First-principles data

* chalcopyrite AgGaS2 (I-42d), +0.75% uniaxial strain along [001]: PET-MAD-S 1.6 (machine-learned potential) lowest zone-centre optic mode frequency (negative when imaginary) 40.43 cm-1
* MoPt2Ni (P4/mmm, No. 123): HSE12s (remark: doubtful) mean atomic volume 15 Å³/atom
* hexagonal Ni3Sn: vdW-DF3-opt1 mean atomic volume 13 Å³/atom [measured: volume 12.89 Å³/atom (diffraction)]
* Ba2ZnSeO6 (Fm-3m, No. 225), (001) plane strained biaxially by -1.2%: r²SCAN+D3(BJ) computed electronic band gap 0.2 eV
* ZrVAs (I4/mmm, No. 139): hybrid DFT (HSE06) computed electronic band gap 0.0 eV
* β-bismuth tetratitanate, +0.5% [010] uniaxial strain: hybrid DFT (HSE06) maximum distance from Ti to its first-shell neighbors 2.260 angstrom, mean transverse normal strain -0.198 %
* orthorhombic SiS2 (Ibam), +5.4% shear strain between [100] and [010]: r²SCAN+D3(BJ) average nearest-neighbor distance 2.128 angstrom, minimum first-shell coordination distance d_min of Si 2.128 angstrom, maximum distance from Si to its first-shell neighbors 2.129 angstrom
* chromium nitride (P-6m2, No. 187), lattice fixed to that of MoN: WC D(E) averaged from about 0.2 eV below to about 0.2 eV above EF 1.016 states/eV per atom, Fermi velocity averaged over the Fermi surface 2.330 10⁵ m/s, spin polarization near the Fermi level 37.07 %, maximum site-projected spin moment 0.789 μB [measured: unstrained CrN (orthorhombic, Pnma): ordered moment 2.4 μB (for Cr)]
* Sr2PdAl2Ga (P-6m2, No. 187): DFT (LDA) D(E) averaged from about 0.2 eV below to about 0.2 eV above EF 0.690 states/eV per atom
* LiTiNO (P-6m2, No. 187): DFT (r2SCAN) (remark: doubtful) effective mass of electrons 0.70 mₑ
* Pt2Pd3Cu (P4/mmm, No. 123): vdW-DF3-opt1 D(E) averaged from about 0.4 eV below to about 0.4 eV above EF 1.353 states/eV per atom
* HfCo3B (Pm-3m): hybrid DFT (HSE06) Poisson's ratio from the Hill-averaged bulk and shear moduli 0.285, polycrystalline longitudinal sound velocity 6.088 km s⁻¹, S-wave velocity of the polycrystalline material 3.336 km s⁻¹, Debye temperature (elastic) 497.7 K
* wurtzite indium arsenide (P63mc, No. 186), (0001) plane strained biaxially by -3%: GFN1-xTB (tight binding) strain energy per atom 13.57 meV per atom, average in-plane stress (σxx + σyy)/2 (tensile > 0) -2.613 GPa
* Na2Pb2S3 (C2/m), +1.5% uniaxial strain along [001]: DFT-PBEsol mean atomic volume 28 Å³/atom
* HfSn2S6 (P-3m1, No. 164), lattice fixed to that of HfSn2Se6: rev-vdW-DF2 lowest zone-centre optic mode frequency (negative when imaginary) -31.16 cm-1
* Ba2ZrSnN4 (I-4, No. 82): PET-OMAD-S (machine-learned potential) (remark: without LO-TO splitting) ω_max(Γ) 722 cm-1
* KLu2FeO6 (R-3, No. 148): DFT-PBEsol (remark: without LO-TO splitting) ω_max(Γ) 697 cm-1
* germanium carbide (P42/mnm, No. 136): DFT (r2SCAN) (remark: without LO-TO splitting) ω_max(Γ) 816 cm-1
* hexagonal BaBr2 (P-62m): hybrid DFT (HSE06) computed electronic band gap 4.9 eV
* Sr2Ir2InSi (P4mm, No. 99): OFR2 mean atomic volume 24 Å³/atom
* Li2V2Se5S (P1, No. 1): DFT-PBEsol (remark: doubtful: it relaxed to a cell whose proportions differ from the given one's by over 8%) E_form -0.6 eV per atom
* BaLuIn2 (P4/mmm): DFT-PBEsol (remark: without LO-TO splitting) ω_max(Γ) 110 cm-1
* MgCd2BeTe4 (Pm, No. 6): PET-MAD-S 1.6 (machine-learned potential) G_VRH 15.95 GPa, E_Hill 42.30 GPa, Poisson's ratio from the Hill-averaged bulk and shear moduli 0.326, polycrystalline longitudinal sound velocity 3.483 km s⁻¹, S-wave velocity of the polycrystalline material 1.771 km s⁻¹, Debye temperature (elastic) 187.4 K
* HfAuIn (F-43m, No. 216): DFT (LDA) incompressibility 145 GPa
* TaIr (P4/mmm, No. 123), +0.5% [100] uniaxial strain: hybrid DFT (HSE06) D(E) averaged from about 0.2 eV below to about 0.2 eV above EF 0.609 states/eV per atom, Fermi velocity averaged over the Fermi surface 7.430 10⁵ m/s, strain energy per atom 0.139 meV per atom, stress along the uniaxial loading direction (positive for tension) 1.452 GPa
* Sn5SSe3Te (R3m, No. 160), lattice fixed to that of Pb5SSe3Te: DFT (LDA) computed electronic band gap 0.2 eV
* CsNaMg2As2 (P4mm): optB88-vdW hole effective mass mh* harmonically averaged over directions 0.600 mₑ
* La3AlO (Pm-3m, No. 221): DFT-PBEsol mean atomic volume 25 Å³/atom
* LaAu5Zn (I-4m2, No. 119): mBEEF mean atomic volume 19 Å³/atom
* cobalt distannide (I4/mcm, No. 140), -1.5% [110] uniaxial strain: DFT-PBEsol lowest zone-centre optic mode frequency (negative when imaginary) 104.5 cm-1
* Y2ScGaN4 (Pmmm): DFT-PBEsol E_form -1.3 eV per atom
* Zr6InSi (Pm-3, No. 200): DFT-PBEsol (remark: doubtful) electron-phonon resistivity at 300 K 99 μΩ cm